Simulation summary

Task: estimate the r2SCAN result for PtAg3 (space group Pm-3m).
Answer: cell volume per atom 16.6 Å^3/atom

Q: What does r2SCAN give for tetragonal Cu7IrPd12Pt12 (space group P4/mmm)?
A: The cell volume per atom is 14.3 Å^3/atom.

Q: What does r2SCAN+rVV10 give for Na12Ag3GaCl16 (space group Im-3m)?
A: The cell volume per atom is 21.8 Å^3/atom.

Task: estimate the r2SCAN result for monoclinic Cu5Ge (space group C2/m).
Answer: cell volume per atom 12.1 Å^3/atom

Task: estimate the HSE06 result for pyrochlore O7Sm2Ti2.
Answer: cell volume per atom 12.1 Å^3/atom

Q: What does r2SCAN give for WMo2Ni3Pd3 (space group Pmmn)?
A: The cell volume per atom is 13.5 Å^3/atom.

Q: What does HSE06 give for tetragonal GeO4Si (space group I41md)?
A: The cell volume per atom is 8.5 Å^3/atom.

In the lab, HgCdO2 (C2/m) shows a volume of 15.04 Å³/atom (diffraction).
Task: estimate the HSE06+D3 result for HgCdO2 (space group C2/m).
Answer: cell volume per atom 15.1 Å^3/atom

Q: What does r2SCAN+U give for Rb4Ni11O24 (space group P-1)?
A: The cell volume per atom is 13.7 Å^3/atom.

Q: What does r2SCAN give for monoclinic CaCdHf2O6 (space group P21/m)?
A: The cell volume per atom is 12.6 Å^3/atom.

Task: estimate the r2SCAN result for orthorhombic Ge4Zr5 (space group Pnma).
Answer: cell volume per atom 19.4 Å^3/atom

Task: estimate the r2SCAN result for tetragonal Co3Ga4La (space group P4/mmm).
Answer: cell volume per atom 16.4 Å^3/atom

Q: What does r2SCAN+rVV10 give for orthorhombic BaCu2S4Ti (space group P2221)?
A: The cell volume per atom is 23.4 Å^3/atom.

Q: What does r2SCAN give for orthorhombic Pd9TaTi6 (space group Pmma)?
A: The cell volume per atom is 15.5 Å^3/atom.

When GaPO4 (P3121) is measured, the volume is 12.74 Å³/atom (293 K, diffraction).
Q: What does HSE06 give for α-GaPO4 (space group P3121)?
A: The cell volume per atom is 13.3 Å^3/atom.

Q: What does r2SCAN+rVV10 give for monoclinic F2Ga7O11Rh (space group C2/m)?
A: The cell volume per atom is 10.6 Å^3/atom.

Q: What does r2SCAN give for tetragonal Al2RhZn (space group P4/mmm)?
A: The cell volume per atom is 14.0 Å^3/atom.

Q: What does r2SCAN give for tetragonal Ba2O9STa7 (space group P4mm)?
A: The cell volume per atom is 14.6 Å^3/atom.

Task: estimate the r2SCAN+rVV10 result for tetragonal In2Se4Te (space group I4/m).
Answer: cell volume per atom 28.5 Å^3/atom

In the lab, Ba2FeO6W (Fm-3m) shows a volume of 13.46 Å³/atom (diffraction).
Q: What does r2SCAN give for Ba2FeO6W double perovskite (space group Fm-3m)?
A: The cell volume per atom is 13.2 Å^3/atom.

Task: estimate the r2SCAN result for monoclinic C8InN16Na15 (space group Cm) (non-spin-polarized).
Answer: cell volume per atom 13.3 Å^3/atom

Task: estimate the HSEsol result for Ba24AuIn16P31 (space group P1).
Answer: cell volume per atom 29.4 Å^3/atom

Q: What does r2SCAN+rVV10 give for rhombohedral As2Ge5Sn (space group R3m)?
A: The cell volume per atom is 23.8 Å^3/atom.

Task: estimate the r2SCAN result for monoclinic O56Sc15Si15SnY (space group C2).
Answer: cell volume per atom 9.4 Å^3/atom

Q: What does r2SCAN give for trigonal Hf2RbScSe6 (space group P-31m)?
A: The cell volume per atom is 32.4 Å^3/atom.

Task: estimate the r2SCAN+rVV10 result for tetragonal InP2Tl (space group I-42d).
Answer: cell volume per atom 26.3 Å^3/atom

Q: What does r2SCAN give for monoclinic CCuKO3 (space group C2/m)?
A: The cell volume per atom is 13.9 Å^3/atom.

Task: estimate the rev-vdW-DF2 result for orthorhombic CaSe2Tl2 (space group Ibam).
Answer: cell volume per atom 32.0 Å^3/atom

Task: estimate the r2SCAN result for trigonal Cd2MgO3 (space group P-3m1).
Answer: cell volume per atom 11.8 Å^3/atom

Task: estimate the r2SCANh result for monoclinic Mo2NaO5 (space group C2/m).
Answer: cell volume per atom 11.7 Å^3/atom

Q: What does r2SCAN+D4 give for rhombohedral AsSe8Ta4 (space group R3m) (non-spin-polarized)?
A: The cell volume per atom is 26.3 Å^3/atom.

Task: estimate the r2SCAN result for tetragonal Ba4O16TeW3 (space group P-4).
Answer: cell volume per atom 16.9 Å^3/atom